First-principles data

* Zr2ZnN (001) (Cmcm, orthorhombic): PBEsol vacuum work function 3.5 eV
* Gd3SnO (Pm-3m): r2SCAN E_f -1.6 eV per atom
* defect chalcopyrite HgIn2Se4: HSE06 calculated E_gap 1.4 eV; vs measured: band gap = 1.45 eV
* La3BeSi3 (Imm2, orthorhombic): r2SCAN (remark: the magnetic order is undecided) magnetic moment 0.0 μ_B/atom
* Na2Ti6O13 (C2/m, monoclinic), neutral V_O: r2SCAN vacancy-induced change in total magnetic moment 0.00 μ_B
* AuSn7Ge16O48 (C2, monoclinic): r2SCAN (remark: the magnetic order is undecided) largest atomic magnetic moment 0.36 μ_B, μ_0M_s 0.01 T, min(E_non-FM) − E_FM 0.0 meV per magnetic atom
* Sc5Pt4Si6 (Immm, orthorhombic): r2SCAN volume 17 A^3/atom
* Ca2TaMoO6 (001) (P21/c, monoclinic), on: cation: r²SCAN+U (remark: with the H2O split) E_ads (H2O, metal/metalloid ion site) -1.79 eV, E_ads(H2O) − E_ads(NH3) on a metal or metalloid ion -0.42 eV
* Hf2CoCuSn2 (I-42d), (111) surface, no spin: r2SCAN (remark: may be polar) specific surface energy 2.0 J m-2
* rock-salt BaO (Fm-3m), (100) surface: r²SCAN+rVV10 VBM depth below vacuum 3.2 eV; vs measured: BaO (Fm-3m): ionisation energy = 5 eV (photoemission threshold)
* YAl2 (112) (I41/amd, tetragonal): r2SCAN vacuum work function 4.1 eV
* Ca6Co6IBr2 (0001) (P-6m2, hexagonal), slab: large: learned potential, on a structure that it relaxed and DFT didn't E_ads(H) from an ML potential on its own relaxed geometry without DFT relaxation -0.40 eV, E_ads(S) from an ML potential on its own relaxed geometry without DFT relaxation -1.56 eV, ΔE_H* − ΔE_S* (ML potential, geometry relaxed by the same potential and not by DFT) 1.16 eV
* Sc3ZrO (P4/mmm): r²SCAN+rVV10 K_0 86 GPa
* xenotime ErPO4: DD-r²SCANH (remark: 4f levels left out) DD-r²SCANH direct–fundamental gap difference E_g,dir − E_g 0.00 eV
* Pb16PdZr12Ti3O48 (P1, triclinic): r2SCAN K_0 86 GPa
* Ho2O2Se (P-3m1, trigonal): HSE06 (remark: 4f levels left out) calculated E_gap 3.1 eV
* Co3CuAl4 (P4/mmm, tetragonal): r2SCAN density 6.14 g/cm^3, ΔE vs. competing phases 5 meV atom⁻¹, energy of cohesion 4.52 eV per atom, DOS at the Fermi level 0.23 per eV per atom
* Sc2Ti3Si4 (30-2) (P21/c, monoclinic): r2SCAN vacuum work function 3.9 eV
* Al8BiAs7 (F-43m): r2SCAN volume 24 A^3/atom
* Cu2HgSnSe3S (010) (Cm, monoclinic): r²SCAN+rVV10 specific surface energy 0.5 J m-2
* Zr3SiO8 (I-42m, tetragonal), neutral V_O: r2SCAN vacancy-induced change in total magnetic moment 0.00 μ_B
* PuTa2Ru3 (P4/mmm, tetragonal): r2SCAN E_f -0.4 eV per atom
* SrTeO4 (Pbcn, orthorhombic): a fit to the RPA's screening (on r²SCAN's bands) screening wave vector 1.38 Å⁻¹
* Ca2Ni3O8 (110) (C2/m, monoclinic), NSP calculation: r²SCAN+rVV10 (remark: may be polar) specific surface energy 1.7 J m-2